LDA gives SnTiS4 in P-3m1 (+1.6% biaxial strain in the (0001) plane, other dimensions held) an energy relative to the unstrained cell of 5.778 meV/atom and a mean in-plane stress, positive in tension of 2.879 GPa.
revTPSS gives Cu4PtPdCo2 in P4mm a density of states within about 0.2 eV of the Fermi level of 0.629 states/eV per atom, a spin polarisation near the Fermi level of -45.17 % and a largest spin moment on one atom of 1.797 μB.
PBEsol predicts that Sn2Ni2La in I4/mmm has an energy of formation of -0.56 eV/atom.
MACE-MPA-0 (machine-learned potential) gives Zr4Hf3Ge in Pmm2 a volume of 21.8 Å³/atom.
PBEsol predicts that Al2InP3 in P3m1 has a mean electron mass of 0.34 m_e.
HSE06@PBE predicts that Ga2InP3 in P3m1 has a theoretical smallest direct gap of 1.522 eV.
r2SCAN predicts that Sn8AuPd in C222 (remark: doubtful) has a density of states within about 0.2 eV of the Fermi level of 0.400 states/eV per atom.
PBE gives Al2Co6Y3 in Im-3m a volume of 16.0 Å³/atom.
PBEsol gives gamma′-AlNi3 in Pm-3m (at 8 GPa) a net moment of 0.16 μB/atom. As measured, AlNi3 (L12, Pm-3m) at ambient pressure has a saturation moment per atom of 0.0575 μB.
PBEsol gives wurtzite InN in P6_3mc a volume of 15.5 Å³/atom. When it is measured, the volume is 15.39 Å³/atom (diffraction).
vdW-DF-cx predicts that Mo3TaS7Te in Cm (-0.5% biaxial strain in the (100) plane) has a volume of 18.8 Å³/atom.
PBE+D3(BJ) gives Sn4S5Se3 in Cm a shortest distance from Se to its first shell of neighbours of 2.697 Å and a longest distance from Se to its first shell of neighbours of 2.705 Å.
PBEsol gives Mo4WZrN6 in P3m1 (-2.4% uniaxial strain along [1-100]) a theoretical band gap of 0.00 eV.
PBEsol predicts that rock-salt SnP in Fm-3m has a bulk modulus of 83 GPa.
PBEsol gives Cu2AuTi in P4/mmm (-2% biaxial strain in the (001) plane) a lattice constant a of 3.081 Å, a lattice constant c of 5.853 Å, a density of 11.11 g/cm³, a mean distance to the nearest neighbour of 2.617 Å, a shortest distance from Ti to its first shell of neighbours of 2.608 Å and a longest distance from Ti to its first shell of neighbours of 3.081 Å.
PBE+U gives K2B2VO6 in R-3m a volume of 12.3 Å³/atom.
PBE predicts that SnInCu in P3m1 (on the lattice of AgInSn) has a theoretical band gap of 0.00 eV.
revPBE predicts that Hf2S2SeTe in P3m1 has a density of states within about 0.2 eV of the Fermi level of 0.315 states/eV per atom.
MACE-MPA-0 (machine-learned potential) gives rock-salt NaF in Fm-3m (+2% uniaxial strain along [110], other dimensions held) an energy relative to the unstrained cell of 1.251 meV/atom and a uniaxial stress, positive in tension of 1.494 GPa.
PBE predicts that CdAg2Au in P3m1 has a density of states within about 0.2 eV of the Fermi level of 0.299 states/eV per atom, a mean Fermi velocity of 11.01 10⁵ m/s, a Drude plasma energy (mean over directions) of 7.853 eV, a Drude plasma energy (in the basal plane) of 7.838 eV, a Drude plasma energy (along c) of 7.882 eV and a resistivity times mean free path, ρλ (mean over directions) of 10.10 10⁻¹⁶ Ω m².
HSE06@PBE predicts that Zn2SSe in P3m1 (+3% biaxial strain in the (11-20) plane, other dimensions held) has a theoretical band gap of 2.09 eV.
PBE gives TaGaBa2O6 in P4/mmm a hole mass (harmonic mean over directions) of 1.447 m_e.
PBE+U predicts that GdPdPb2 in Cmcm has a volume of 26.3 Å³/atom.
revPBE+D3(BJ) predicts that In4PAs2Sb in Cm (-2.25% biaxial strain in the (001) plane) has a volume of 28.3 Å³/atom.
MACE-MPA-0 (machine-learned potential) predicts that Ba2Te3 in I41md has a volume of 40.3 Å³/atom.
SCAN gives Al2Ga4N3P3 in P3m1 (at 9 GPa) a theoretical band gap of 0.00 eV.
mBJ predicts that Ga3InN4 in P3m1 (+1% biaxial strain in the (0001) plane) has a theoretical smallest direct gap of 1.657 eV. Experiment gives In0.25Ga0.75N (alloy, wurtzite, P63mc) a band gap of 2.71 eV (film, spectroscopic ellipsometry).
MACE-MPA-0 (machine-learned potential) gives LaY2LuO6 in Cm a volume of 14.6 Å³/atom.
PBE gives BaSrHf2O6 in Fm-3m (remark: doubtful: it includes the strain energy of another functional's geometry) an energy relative to the P4/mmm order with 33% unlike pairs of 4.030 meV/atom.
PBE predicts that Ga6P5As in P3m1 (-1% biaxial strain in the (0001) plane) has a volume of 21.0 Å³/atom.
LDA gives BaTiS3 in R3m (remark: doubtful: the gap is so narrow that the bands may be crossed or inverted) a theoretical smallest direct gap of 0.839 eV. Experimentally, BaTiS3 (quasi-1D hexagonal, P63cm) has a band gap of 0.35 eV (polarised infrared transmission).
r2SCAN predicts that Si3As4 in Fd-3m has a theoretical band gap of 0.00 eV.